Computed values

According to r2SCAN meta-GGA, CuAl2-type Ta2Ni has a formation energy of -0.25 eV per atom.
At the a photovoltaic cell's simulation (drift-diffusion, with HSE06's gap and AMSET on r2SCAN's bands) level, LiSi3P3 (Pbam) (light: 520, lifetime: 1, gap: HSE06, bands: semilocal) shows a cell efficiency under the laser at 520 nm of 34.7 %, an open-circuit voltage under the laser at 520 nm of 1.34 V, a short-circuit current per watt under the laser at 520 nm of 339 mA/W and a fill factor under the laser at 520 nm of 77 %.
According to r2SCAN meta-GGA, a Ru2Si(0 0 1) slab (Pnma, no. 62) has a surface energy of 2.47 J/m².
According to r2SCAN meta-GGA, Ba2CaI6 (P2_1/c, no. 14) has a net magnetic moment of 0.00 μB per atom.
At the r2SCAN+rVV10 level, BaCaMgAs2 (Cmc2_1, no. 36) shows a density of 4.18 g/cm³, an energy above competing phases of -34 meV/atom and a cohesive energy of 3.79 eV/atom.
As measured, SnP2S6 (R3) has a band gap of 2.3 eV (layered rhombohedral R3, single crystal, UV-Vis-NIR transmission). According to HSE06, with r2SCAN's spin-orbit correction, SnP2S6 (R3, no. 146) has a calculated band gap in the cell of 2.16 eV.
At the r2SCAN meta-GGA level, a Ca2Pt12Si7(3-2-11) slab (P-3, no. 147) shows a surface energy of 1.18 J/m².
According to r2SCAN+U, YFeW2O8 (P-1) has a shear modulus of 52 GPa and a Young's modulus of 138 GPa.
At the r2SCAN meta-GGA level, Fe5AlSi4 (P4/mmm, no. 123) shows a formation energy of -0.28 eV per atom.
Experiment gives YN (Fm-3m) a formation enthalpy of -71.5 kcal/mol, or -1.55 eV/atom (fcc, 298 K). According to r2SCAN+rVV10, B1 yttrium mononitride has a formation energy of -2.04 eV per atom.
At the r2SCAN meta-GGA level, trimagnesium dinitride (P-3m1, no. 164) shows a bulk modulus of 119 GPa.
At the r2SCAN+rVV10 level, the (101) surface of AgFe2AlTe4 (I-42m) shows a surface energy of 0.50 J/m².